First-principles data

compound & space group & system & method & calculated lowest direct bandgap [eV] & lab value \\
\hline
chalcopyrite zinc tin arsenide & No. 122 & on the r2SCAN+rVV10 structure & QSGW with the vertex & 0.85 & band gap = 0.7 eV \\
BiCsGeS$_4$ & No. 14 & on the r2SCAN+rVV10 structure & G0W0@r2SCAN, plus r2SCAN's shift by spin-orbit coupling & 2.83 & - \\
2H-tungsten diselenide & No. 194 & on the r2SCAN+rVV10 structure & G0W0@r2SCAN & 1.93 & smallest direct gap = 1.62 eV (spectroscopic ellipsometry) \\
rock-salt barium sulphide & - & on the r2SCAN+rVV10 structure & PBE0 & 3.95 & smallest direct gap = 3.94 eV (NaCl structure, 2 K, at X) \\
Rb2AgVS4 & Fddd & on the r2SCAN+rVV10 structure & r2SCANh & 2.35 & - \\
gamma-germanium(IV) nitride & No. 227 & on the r2SCAN structure & HISS & 4.11 & - \\
B2 cesium bromide & - & on the r2SCAN+rVV10 structure & QSGW with the vertex & 7.57 & band gap = 7.3 eV \\
NH6AsO4 & I-42d & - & revPBE & 4.28 & - \\
hashemite (barium chromate) & - & on the r2SCAN structure & DD-r2SCANH with spin-orbit coupling & 5.77 & band gap = 2.63 eV (powder, UV-visible diffuse reflectance) \\
chalcopyrite copper gallium telluride & - & - & r2SCAN0 & 2.29 & band gap = 1.23 eV (chalcopyrite) \\
Mn3Ta2O8 & I41/a & on the r2SCAN+U structure & PBE0 & 4.64 & - \\
orthorhombic LaInO3 & Pnma & on the r2SCAN structure & TASK & 4.47 & - \\
Bi4Ge3O12 & I-43d & on the r2SCAN structure & G0W0@PBE & 5.38 & band gap = 4.1 eV (eulytite, 298 K, approximate) \\
K3SbS4 & Cmc21 & - & HSE06 & 3.44 & - \\
InRbS$_2$ & No. 15 & - & rVV10 & 1.88 & - \\
Ag$_7$AsS$_6$ & No. 198 & on the r2SCAN structure & HSE06 & 1.50 & - \\